Crystal & Space group & Case & Functional & Remark & Result & expt. \\
\hline
CaH$_{4}$S$_{2}$Br$_{2}$ & C2/m, no. 12 & - & r²SCAN & - & energy of formation -0.89 eV/atom & - \\
trigonal BaSi$_{2}$ & P$\bar{3}$m1, no. 164 & +1.5% (0001) biaxial strain, out-of-plane dimension fixed & HSEsol & - & density of states within about 0.2 eV of the Fermi level 0.220 states/eV per atom; mean Fermi velocity 6.203 10⁵ m/s; energy relative to the unstrained cell 5.624 meV/atom; mean in-plane stress, positive in tension 2.338 GPa & - \\
Ti$_{2}$NbV$_{2}$Fe & C2/m, no. 12 & (100)-plane biaxial strain: -4.5% & r²SCAN & - & density of states within about 0.2 eV of the Fermi level 0.840 states/eV per atom; energy relative to the unstrained cell 54.63 meV/atom; mean in-plane stress, positive in tension -13.42 GPa & - \\
Li$_{2}$YGaTe$_{4}$ & I$\bar{4}$, no. 82 & - & r²SCAN & doubtful & hole mass (harmonic mean over directions) 2.801 m_e & - \\
SrRuIrS$_{6}$ & P312, no. 149 & - & GGA-PBEsol & without LO-TO splitting & top optical phonon 358 cm-1 & - \\
Ba$_{2}$TaO$_{4}$ & I4/mmm, no. 139 & 4 GPa & GGA-PBEsol & - & lowest optical phonon at the zone centre (negative if imaginary) 96.76 cm⁻¹ & - \\
ZrTiPd$_{2}$Si$_{4}$ & P4mm, no. 99 & - & PET-OMAD-S (machine-learned potential) & without LO-TO splitting & top optical phonon 330 cm-1 & - \\
CsNa$_{2}$BiBr$_{6}$ & R3, no. 146 & (0001)-plane biaxial strain: -1.2% & r2SCANh & - & calculated band gap 4.55 eV & - \\
Ti$_{3}$TeO$_{5}$ & P31m, no. 157 & - & r2SCAN+D3(BJ) & - & lowest optical phonon at the zone centre (negative if imaginary) 90.20 cm⁻¹ & - \\
VSi$_{3}$C$_{4}$ & Cm, no. 8 & - & GGA-PBEsol & - & energy of formation -0.02 eV/atom & - \\
Si-III & - & -1.5% strain applied along the [001] axis & SG4 & - & volume 17.5 Å³/atom & unstrained Si (Ia-3): volume 18.26 Å³/atom (diffraction) \\
Co$_{7}$In & Fm$\bar{3}$m, no. 225 & at the lattice parameters of Rh$_{7}$In & r²SCAN & without LO-TO splitting & top optical phonon 232 cm-1 & - \\